r2SCAN+D3(BJ) gives RbSbO2 (space group C2/c) a formation enthalpy of -1.67 eV atom⁻¹.
TM gives tin lead chloride (Sn3PbCl8) (space group Cm) a CBM effective mass of 0.78 m_0.
r²SCAN predicts that CoCu2Sn2 (space group P-6m2) has a crystal density of 8.767 g cm⁻³, an average distance from each atom to its closest neighbor of 2.509 Å, a lattice parameter a of 4.263 Å, a c-axis lattice parameter of 5.097 Å and a mean Co-site bond distance (CN = 11) of 2.647 Å.
r²SCAN gives In3AlAs3Sb (space group Pmm2) an atomic volume of 28.6 Å³ per atom.
GGA-PBEsol gives C3 O1 Zr4 (space group Cmmm) a lowest q = 0 optical phonon frequency ν_opt (minus sign if imaginary) of 169.4 cm^-1, an electron-phonon coupling parameter of 0.372 and an electron MFP at 300 K of 9.749 nm.
r²SCAN predicts that Ag2 Ba1 S4 Si1 (space group I-42m) has a formation enthalpy of -1.09 eV atom⁻¹.
GGA-PBEsol gives Mn1 O3 Si1 (space group R-3) a net magnetization of 0.00 μB/atom.
GGA-PBEsol predicts that CuBOSe (space group Cc) (at 6 GPa) (remark: without LO-TO splitting) has an ω_max(Γ) of 1139 cm^-1.
GGA-PBEsol gives platinum nickel germanide (PtNiGe2) (space group Pmc2_1) a N(E) within ~0.2 eV of E_F of 0.295 states/eV per atom.
r²SCAN predicts that chalcostibite CuSbS2 (space group Pnma) (uniaxial strain ∥ [001]: +0.5%) has a lowest q = 0 optical phonon frequency ν_opt (minus sign if imaginary) of 35.37 cm^-1, a κ_l,avg (300 K) of 3.219 W m-1 K-1 and an average κ_L at 300 K (isotopically pure) of 3.229 W m-1 K-1. When unstrained CuSbS2 (Pnma) is measured, the thermal conductivity is 1.5 W/(m K) (300 K).
MACE-MPA-0+D3(BJ) (machine-learned potential) gives ordered In0.8Al0.2Sb (space group I-4m2) (remark: without LO-TO splitting) an ω_max(Γ) of 287 cm^-1.
LDA gives TiRuNiAl intermetallic (space group P4mm) (constrained to the TiRuRhAl lattice) a N(E) within ~0.2 eV of E_F of 0.563 states/eV per atom and a Fermi-surface average of v_F of 2.984 10⁵ m/s.
PET-OMat-S (machine-learned potential) gives HfMnCuRh (space group F-43m) (remark: without LO-TO splitting) an ω_max(Γ) of 186 cm^-1.
WC gives Ag3Cd intermetallic (space group Pm-3m) a N(E) within ~0.2 eV of E_F of 0.274 states/eV per atom and a Fermi-surface average of v_F of 12.62 10⁵ m/s.
SevenNet-0+D3(BJ) (machine-learned potential) predicts that Bi3 Sb1 Se1 Te5 (space group Cm) has a Hill-averaged shear modulus G_H of 12.33 GPa, a VRH Young's modulus of 33.56 GPa, a Γ-point frequency of the computational cell's topmost phonon branch of 155.8 cm^-1, a mixing energy relative to Sb4SeTe5 and Bi4SeTe5 in the C2/m structure of 2.239 meV/atom and a Poisson's ratio (Hill) of 0.361.
WC gives NbPt6Sn intermetallic (space group P4/mmm) a N(E) within ~0.2 eV of E_F of 0.662 states/eV per atom.
PBEsol+DMFT gives SrTiSb (space group I4/mmm) a largest screened d-shell local moment in the paramagnetic phase of 0.914 μ_B, a largest instantaneous d-shell moment m_inst of 1.867 μ_B and a quasiparticle mass enhancement of 1.885.
PET-OMAD-S (machine-learned potential) gives In4 S4 Se1 Te1 (space group Imm2) a formation enthalpy of -0.48 eV atom⁻¹.
r²SCAN gives hafnium scandium titanium arsenide (Hf3ScTi4As4) (space group I4mm) a lowest q = 0 optical phonon frequency ν_opt (minus sign if imaginary) of 101.8 cm^-1.
GGA-PBEsol predicts that Al3 In1 N2 P2 (space group P3m1) has a lowest q = 0 optical phonon frequency ν_opt (minus sign if imaginary) of 49.45 cm^-1.
HSE06 predicts that Y2AgCu intermetallic (space group P4/mmm) has an atomic volume of 22.9 Å³ per atom.
mBEEF gives rubidium gold sulfide (RbAu3S2) (space group P-3m1) an atomic volume of 30.4 Å³ per atom.
rVV10 gives Ba2 Bi1 Li2 Sb1 (space group P-6m2) a formation enthalpy of -0.91 eV atom⁻¹.
HSE12s predicts that Ge5 Ni2 Si1 Sr2 (space group Amm2) has a N(E) within ~0.4 eV of E_F of 0.274 states/eV per atom and a mixing energy relative to SrNiSi3 and SrNiGe3 in the I4mm structure of 7.554 meV/atom.
LDA predicts that RhBr3 (space group C2/m) has an atomic volume of 24.4 Å³ per atom.
LC-ωPBE predicts that As1 Ga6 P2 Sb3 (space group P3m1) (under uniaxial strain of +3.6% in the [0001] direction, other dimensions fixed) has a calculated band-gap energy of 4.24 eV.
r2SCAN+D3(BJ) gives As3PSe6 (space group Pm) a formation enthalpy of -0.07 eV atom⁻¹.
TASK predicts that B2 Ba1 Mg1 S6 Sr1 (space group Cm) (under biaxial strain of +2% in the (100) plane, other dimensions fixed) has a calculated min. direct gap of 2.996 eV.
HSE06 predicts that Al1 C2 Hf2 In1 Sc4 (space group I4/mmm) has a calculated band-gap energy of 0.00 eV.
r²SCAN predicts that ruthenium aluminum germanide (Ru2AlGe) (space group P4/mmm) (remark: doubtful: the cell and its end members may not have kept one structure) has a mixing energy relative to RuAl and RuGe in the Pm-3m structure of -50.43 meV/atom.
SCAN+rVV10 gives TaPdRhAl (space group I4/mmm) an atomic volume of 14.3 Å³ per atom.
GGA-PBEsol predicts that C2 F1 Hf3 (space group P-3m1) (remark: without LO-TO splitting) has an ω_max(Γ) of 631 cm^-1.